Computed values

monoclinic ordered ZnTe$_{0.5}$S$_{0.5}$ (Cm, No. 8) | r2SCAN | G 29.7 GPa | Young's modulus E 76.8 GPa | Poisson's ratio σ 0.29 | density 5.08 g/cm^3 | bulk modulus of elasticity 61.3 GPa | universal anisotropic index 0.76
cubic SnAgLa$_{2}$ (Fm$\bar{3}$m, No. 225) | r2SCAN | ħω_p 2.37 eV | √⟨v_F²⟩ 3.91 ×10⁵ m/s | ρ$_{0}$ × λ 40.0 ×10⁻¹⁶ Ω m² | transport spin polarization 71 %
tetragonal RhLaSb$_{2}$ (P4/nmm, No. 129) | r2SCAN+rVV10 | L* (CIELAB colour) 74 | CIELAB a* 4 | color parameter b* 1 | C* value in CIELAB color space 4
orthorhombic CuSc$_{3}$ (Pnma, No. 62) | r2SCAN | volume per atom 20.9 Å³ per atom
tetragonal Zn$_{15}$AgPd$_{4}$ (P4/mmm, No. 123) | r2SCAN | ħω_p 7.69 eV | √⟨v_F²⟩ 11.1 ×10⁵ m/s | ρ$_{0}$ × λ 9.55 ×10⁻¹⁶ Ω m² | smallest principal plasma frequency 7.10 eV | maximum plasma frequency 7.97 eV | ρ$_{0λ}$ along the best axis 9.04 ×10⁻¹⁶ Ω m²
tetragonal Al$_{2}$FeMn (I4/mmm, No. 139) | r2SCAN (remark: metallic, and in good metals electrons carry most of the heat) | Pugh's ductility index (B/G) 1.70 | longitudinal sound velocity 6.45 km s⁻¹ | transverse acoustic velocity 3.70 km s⁻¹ | average acoustic velocity 4.11 km s⁻¹ | Debye temperature θ$_{D}$ 516 K | amorphous limit of the lattice thermal conductivity 1.4 W/mK
NiInSn3 (C2/m) | r2SCAN | elastic constant C$_{11}$ 101 GPa | elastic constant C$_{12}$ 41.7 GPa | elastic constant C$_{13}$ 57.5 GPa | elastic constant C$_{22}$ 127 GPa | elastic constant C$_{23}$ 35.8 GPa | elastic constant C$_{33}$ 116 GPa
trigonal ordered HfSb$_{0.5}$As$_{0.25}$P$_{0.25}$ (P$\bar{3}$m1, No. 164) | r2SCAN (remark: metallic, and in good metals electrons carry most of the heat) | Pugh's ductility index (B/G) 1.81 | longitudinal sound velocity 4.55 km s⁻¹ | transverse acoustic velocity 2.56 km s⁻¹ | average acoustic velocity 2.85 km s⁻¹ | Debye temperature θ$_{D}$ 307 K | amorphous limit of the lattice thermal conductivity 0.71 W/mK
triclinic FeH$_{2}$C$_{8}$O$_{8}$F$_{12}$ (P$\bar{1}$, No. 2) | r2SCAN+U+rVV10 | elastic constant C$_{45}$ -0.9 GPa | elastic constant C$_{46}$ -3.9 GPa | elastic constant C$_{56}$ 0.4 GPa
orthorhombic Al$_{5}$Ir$_{3}$Y$_{2}$ (Cmc2$_{1}$, No. 36) | r2SCAN | Bader volume averaged over Y sites 14.5 Å^3 | Bader volume averaged over Ir sites 35.0 Å^3 | Bader volume averaged over Al sites 8.9 Å^3
zircon-type VNdO$_{4}$ | HSE06 (remark: 4f levels left out) | calculated minimum vertical gap between the valence and conduction bands 4.52 eV; vs experiment: optical gap 3.72 eV (at room temperature, by reflectance and optical absorption, on a single crystal)
Ca5C4S (Cm) | r2SCAN | volume per atom 22.7 Å³ per atom
AgBePO4 (I-4) | HSE06 | calculated minimum vertical gap between the valence and conduction bands 5.12 eV | calculated E$_{g}$^SOC 4.49 eV
AgMoF6 (P-1) | HSE06 | calculated minimum vertical gap between the valence and conduction bands 1.99 eV
monoclinic HfPbGeO$_{5}$ (C2/c, No. 15) | r2SCAN | m*$_{h}$,b 0.74 m0 | hole mass 20° off the bc-plane normal 1.1 m0 | effective mass of holes at 20° to the c-axis 2.4 m0
monoclinic B$_{3}$S$_{3}$Br$_{3}$ (P2$_{1}$/c, No. 14) | r2SCAN+rVV10 | conduction-band density-of-states effective mass 3.9 m0 | CB effective density of states at room temperature 2e+20 per cm³ | energy offset of the second conduction band from the first 0.00 eV | m$_{h}$* 2.7 m0 | density of states effective mass of holes 2.7 m0 | N$_{V}$ (300 K) 1.1e+20 per cm³